{"compound": "B11 ZrAg", "space_group": "P4/nmm", "system": "(001) surface, 13.1 Å film", "method": "PBEsol", "DOS near E_F (about ±0.2 eV) [states/eV per atom]": 1.003}
{"compound": "(100)-oriented BaBiO₂Cl surface", "space_group": "Cmcm", "system": "slab thickness = 11.6 Å", "method": "PBE", "E_vac − E_VBM [eV]": 6.02}
{"compound": "marcasite-type FeSe₂", "system": "neutral selenium-on-iron antisite (Se_Fe), 24-atom simulation cell, Fe-rich chemical potentials", "method": "PBEsol", "E_form [eV]": 5.06}
{"compound": "1T-Li₂MnO₂", "method": "PBEsol", "mean atomic volume [Å³/atom]": 9.1, "measured": "volume = 9.38 Å³/atom (diffraction)"}
{"compound": "AlGa3P4", "space_group": "P-43m", "method": "PET-OMAD-S+D3(BJ) (machine-learned potential)", "E_form [eV/atom]": -0.41}
{"compound": "(100)-oriented LiFeF₄ surface", "space_group": "Cmmm", "system": "slab thickness = 9.7 Å", "method": "PBEsol", "remark": "not the ground state", "work function [eV]": 8.01}
{"compound": "BiTeI", "space_group": "P3m1", "method": "HSEsol", "calculated direct band gap [eV]": 1.539, "measured": "BiTeI (P-3m1): band gap = 0.38 eV"}
{"compound": "(001)-oriented ZrTiO₄ surface", "space_group": "I4₁/a", "system": "slab thickness = 7.8 Å", "method": "SevenNet-l3i5 (machine-learned potential)", "surface energy [J/m²]": 0.74}